Crystal  Space group  Case  Theory  Remark  Result  experiment
Mo1 S7 Se1 W3  P3m1, no. 156  neutral S vacancy (site 4 of 7), 48-atom cell, from the pure elements  MACE-MPA-0 (machine-learned potential)  doubtful: it includes the strain energy of another functional's geometry  defect formation energy 2.83 eV  -
Ag4 La3 Sn4  C2/m, no. 12  Sr substitutional on La (6-fold site), 1 in 9  PBEsol  -  lattice constant a 8.728 Å; lattice parameter b 15.58 Å; lattice constant c 4.701 Å; doped-site bond distance d$_{avg}$, averaged over the 6 nearest neighbours 3.330 Å; relative change in volume per atom 0.441 %  -
K4 N1 O11 Sb2 Ta2  P4mm, no. 99  middle pair  LDA  doubtful: it includes the strain energy of another functional's geometry  energy of the pair relative to the two isolated defects -0.259 eV  -
Al3 As1 N2(100) surface  Imm2, no. 44  9.9 Å film  r²SCAN+SOC  -  calculated bandgap 1.73 eV  -
CuAu-ordered InGaP$_2$  -  -  PBEsol  -  density 4.529 g/cc; mean nearest-neighbor separation 2.416 Å; average distance from In to its 4 nearest neighbors 2.520 Å; average distance from Ga to its 4 nearest neighbors 2.381 Å  -
Nb1 O5 Ta1  P2/m, no. 10  vanadium substitutional on Ta, 1 in 4  PET-MAD-S 1.6 (machine-learned potential)  -  energy of substitution 2.72 eV  -
α-lead monoxide  -  -  PBE0@PBE  -  calculated min. direct gap 3.912 eV  smallest direct gap = 2.84 eV (300 K, optical absorption)
Se5 Te3 W4  P3m1, no. 156  Nb substitutional on W (site 2 of 4), 1 in 12  PBE+D3(BJ)  -  energy of substitution -0.97 eV  -